Crystal & Symmetry & System & measured & Functional & Remark & Result \\
\hline
YAsO2F2 & P-4m2, no. 115 & - & - & r²SCAN & - & volume 12.7 Å³ per atom \\
Mo2Ru3Ni & P-6m2 & +2.25% shear strain between [11-20] and [1-100] & - & SevenNet-l3i5 (machine-learned potential) & - & energy relative to the unstrained cell 0.802 meV/atom; shear stress 0.827 GPa \\
Pt-Ag compound PtAg3 & Pm-3m, no. 221 & uniaxially strained by +1% along [111] & - & r2SCAN+SOC & - & volume 16.6 Å³ per atom \\
LiSrBi & P63/mmc & - & - & SevenNet-l3i5+D3(BJ) (machine-learned potential) & - & bulk modulus 36 GPa \\
D022-GaMn3 & - & uniaxially strained by -1% along [001] & unstrained GaMn3 (tetragonal D0_22, I4/mmm): saturation moment per atom = 0.25 μB (approximate value) & LDA & - & magnetic moment 0.46 μB per atom \\
CdPb4STe4 & R-3m, no. 166 & under biaxial strain of +0.8% in the (0001) plane & - & PET-OMAD-S (machine-learned potential) & without LO-TO splitting & highest zone-center phonon 176 cm⁻¹ \\
AgYSSe & Cmm2, no. 35 & - & - & r²SCAN & - & formation energy -1.51 eV per atom \\
yttrium tin sulfide (Y2SnS) & R-3m, no. 166 & - & - & WC & - & density of states within about 0.2 eV of the Fermi level 0.619 states/eV per atom; mean Fermi velocity 4.298 10⁵ m/s \\
KLi2CuO2 & I4/mmm & - & - & HSE06 & doubtful & hole mass (harmonic mean over directions) 2.130 m_e \\
LuCo2Ge2 & Fmmm & - & - & r²SCAN & - & computed band gap 0.00 eV \\
Ca3S2Se & P-3m1, no. 164 & under biaxial strain of -1.2% in the (10-10) plane & - & GGA-PBEsol & - & lowest optical phonon at the zone centre (negative if imaginary) 114.2 cm⁻¹; mean lattice thermal conductivity at 300 K 11.06 W/(m K); lattice thermal conductivity across the c axis at 300 K 11.58 W/(m K); lattice thermal conductivity along the c axis at 300 K 10.00 W/(m K); mean lattice thermal conductivity at 300 K with a single isotope of each element 11.67 W/(m K) \\
wurtzite zinc telluride & - & at a pressure of 2 GPa & ZnTe (P63mc): band gap = 2.3 eV (nanostructure, micro-photoluminescence of single nanowires at room temperature) & MVS & - & computed smallest direct gap 2.916 eV \\
barium mercury germanide (Ba2HgGe) & Fm-3m, no. 225 & cell parameters taken from Sr2HgGe & - & LDA & - & computed band gap 0.00 eV \\
Ta-W-Cu compound Ta2W2Cu & C2/m, no. 12 & - & - & r²SCAN & - & computed band gap 0.00 eV \\
YNiHgSi2 & I-4m2 & - & - & SevenNet-l3i5 (machine-learned potential) & - & formation energy -0.39 eV per atom \\
gadolinium lutetium cobalt silicide (GdLuCo2Si2) & Imma, no. 74 & - & - & LDA+U & - & density of states within about 0.4 eV of the Fermi level 0.802 states/eV per atom; spin polarisation near the Fermi level 9.25 %; largest spin moment on one atom 6.981 μB \\
cadmium manganese zirconium oxide (CdMn2ZrO6) & R3, no. 146 & - & - & N12-SX & - & computed band gap 2.01 eV \\
Zn-Au-Sn compound ZnAu2Sn & Fm-3m, no. 225 & - & - & HISS+SOC & without LO-TO splitting & highest zone-center phonon 98 cm⁻¹ \\
CaGaH5 & P21 & +3% biaxial strain in the (001) plane, other dimensions held & - & BLYP+D3(BJ) & - & energy relative to the unstrained cell 5.354 meV/atom; mean in-plane stress, positive in tension 2.671 GPa \\
ordered Mg0.75Zn0.25O & C2/m, no. 12 & under biaxial strain of -0.75% in the (100) plane & - & r²SCAN & - & energy relative to the unstrained cell 1.488 meV/atom; mean in-plane stress, positive in tension -3.170 GPa \\
famatinite Cu3SbS4 & I-42m & +2.4% biaxial strain in the (100) plane & - & TM & - & density of states within about 0.2 eV of the Fermi level 0.187 states/eV per atom \\
ordered HgSe0.25Te0.75 & Pmm2, no. 25 & - & - & GGA-PBEsol & - & formation energy -0.16 eV per atom \\
Ta3Ru & Fm-3m & - & - & r²SCAN & - & density 16.09 g/cm³; mean distance to the nearest neighbour 2.784 Å; lattice constant a 6.430 Å; shortest distance from Ru to another atom 2.784 Å \\
Y-Zr-Rh compound YZr2Rh & P4mm, no. 99 & - & - & r²SCAN & - & resistivity times mean free path, ρλ (along c) 22.77 10⁻¹⁶ Ω m² \\